DFT results

Task: estimate the DFT-PBEsol result for rhombohedral InN2Sc (R-3m) (+0.8% uniaxial strain parallel to [0001]).
Answer: harmonic mean of the directional hole effective masses 0.405 mₑ, strain energy E_s 0.715 meV atom⁻¹ and σ (uniaxial, tension positive) 2.537 GPa

Task: estimate the MACE-MPA-0 (machine-learned potential) result for tetragonal Mg4MnO5 (I4/mmm) ((001) plane strained biaxially by -2%).
Answer: V/N 9.9 Å3/atom

Q: What does DFT-PBEsol give for tetragonal HgLiNaTe2 (P-4m2)?
A: The K_0 is 30 GPa.

Task: estimate the PBE+D3(BJ) result for trigonal NbReS2Se2 (P3m1).
Answer: ΔE_f -0.65 eV/atom

Task: estimate the DFT-PBEsol result for orthorhombic HfO5W (Pmm2) ((001) plane strained biaxially by +1%) (remark: doubtful: the gap is so narrow that the bands may be inverted).
Answer: electron effective mass 0.82 mₑ

Task: estimate the vdW-DF-cx result for monoclinic HfO2 (P21/c) (+1.5% uniaxial strain along [010]).
Answer: computed minimum direct band gap 3.998 eV
In the lab, unstrained HfO2 (monoclinic, P21/c) shows a smallest direct gap of 5.61 eV (powder, 300 K, diffuse reflectance).

Task: estimate the DFT-PBE result for a sheet of Bi3Se4.
Answer: DOS near E_F (about ±0.2 eV) 0.345 states/eV per atom

Task: estimate the PET-MAD-S 1.6 (machine-learned potential) result for SrCuSb (P63/mmc) (+1% biaxial strain in the (0001) plane).
Answer: strain energy E_s 2.008 meV atom⁻¹ and mean biaxial stress (tension positive) 1.216 GPa

Q: What does MACE-MPA-0 (machine-learned potential) give for monoclinic As5Hf5O2 (C2/m)?
A: The V/N is 17.1 Å3/atom.

Q: What does DFT-PBEsol give for a two-dimensional (2D) nanosheet of PdPtS2Se2 (ε_biax = -0.8% in plane)?
A: The computed minimum direct band gap is 1.387 eV.

Q: What does DFT-PBE give for hexagonal Br2ClTl3 (P-6m2)?
A: The harmonic mean of the directional hole effective masses is 0.433 mₑ, the polycrystalline shear modulus in the Voigt-Reuss-Hill approximation is 5.43 GPa, the modulus of elasticity (Hill average) is 14.68 GPa, the second-order elastic constant C11 is 19.93 GPa and the second-order elastic constant C12 is 13.33 GPa.

Task: estimate the DFT-PBEsol result for trigonal Si2Sr (P-3m1).
Answer: ΔE_f -0.41 eV/atom
Experiment gives Si2Sr (I41/amd) a formation enthalpy of -120.9 kJ/mol (298 K, Knudsen effusion mass spectrometry and weight loss).

Task: estimate the DFT-PBE result for tetragonal InSb (P4/mmm).
Answer: DOS near E_F (about ±0.2 eV) 0.544 states/eV per atom and mean Fermi speed 10.79 10⁵ m/s

Task: estimate the SevenNet-0 (machine-learned potential) result for NaAuHg (P-6m2).
Answer: ΔE_f -0.26 eV/atom

Q: What does DFT-PBE give for monoclinic Ag3O4P (C2/c) ((010) plane strained biaxially by +1%)?
A: The longest P bond length in the first coordination shell is 1.569 Å and the relative change in the (010) interplanar spacing is -1.318 %.

Q: What does DFT-HSE06 give for HfTiO4 (Pmc21) (+1.5% biaxial strain in the (100) plane)?
A: The computed bandgap is 4.31 eV.
Experimentally, HfTiO4 (orthorhombic, Pbcn) has an optical gap of 3.42 eV (film, as deposited, indirect allowed transition, XPS Hf:Ti 0.48:0.52, optical absorption).

Task: estimate the DFT-PBE result for monoclinic SSe3TaW (Pm) (-1.5% uniaxial strain parallel to [100]).
Answer: DOS near E_F (about ±0.4 eV) 0.330 states/eV per atom

Task: estimate the PET-OMat-S (machine-learned potential) result for orthorhombic GeSiTa (Fdd2) (+0.5% uniaxial strain parallel to [100]).
Answer: strain energy E_s 0.270 meV atom⁻¹ and σ (uniaxial, tension positive) 1.109 GPa

Task: estimate the DFT-PBE result for trigonal In4P3Sb (P3m1).
Answer: lowest zone-center optical phonon frequency (negative if imaginary) 31.17 1/cm

Q: What does DFT-r2SCAN give for orthorhombic PdSi2Ti (Pmc21)?
A: The ΔE_f is -0.48 eV/atom.

Task: estimate the DFT-PBEsol result for In2Al2PBi3 (Pmm2).
Answer: volumetric mass density 6.236 g/cm³, mean NN distance 2.620 Å, a-axis lattice constant 4.472 Å, b-axis lattice constant 8.916 Å, c lattice constant 6.289 Å and average distance from the Bi site to its 4 nearest neighbors 2.814 Å

Q: What does DFT-PBEsol give for monoclinic In3NP2 (Pm) ((001) plane strained biaxially by -1.6%)?
A: The strain energy E_s is 5.781 meV atom⁻¹ and the mean biaxial stress (tension positive) is -2.627 GPa.

Task: estimate the DFT-PBEsol result for Pb2TiSnO6 (Amm2) (remark: doubtful).
Answer: computed bandgap 2.15 eV

Task: estimate the MACE-MPA-0 (machine-learned potential) result for cubic Ni4O8SiTi (F-43m) (same cell size and shape as Ni4TiGeO8) (remark: without LO-TO splitting).
Answer: highest-frequency Γ mode without LO–TO splitting 724 1/cm